Compound, Symmetry, Case, Functional, Result, experimental value
paramelaconite (Cu4O3), -, -, r2SCAN meta-GGA, volume 11.9 Å³ per atom, volume = 12.09 Å³/atom (diffraction)
rhenium iron germanide ReFeGe, "P63/mmc, no. 194", -, WC, net magnetic moment 0.67 μB per atom, -
O6Si2Ti, "C2, no. 5", +5.4% [001]/[010] shear strain, MACE-MPA-0 (machine-learned potential), energy relative to the unstrained cell 3.748 meV/atom; shear stress 1.467 GPa, -
hexagonal La2O3, -, +5.4% [11-20]/[1-100] shear strain, WC, calculated smallest direct gap 3.909 eV, "La2O3 (C-form, Ia-3): optical gap = 5.6 eV (film, onset of strong absorption, UV absorption edge)"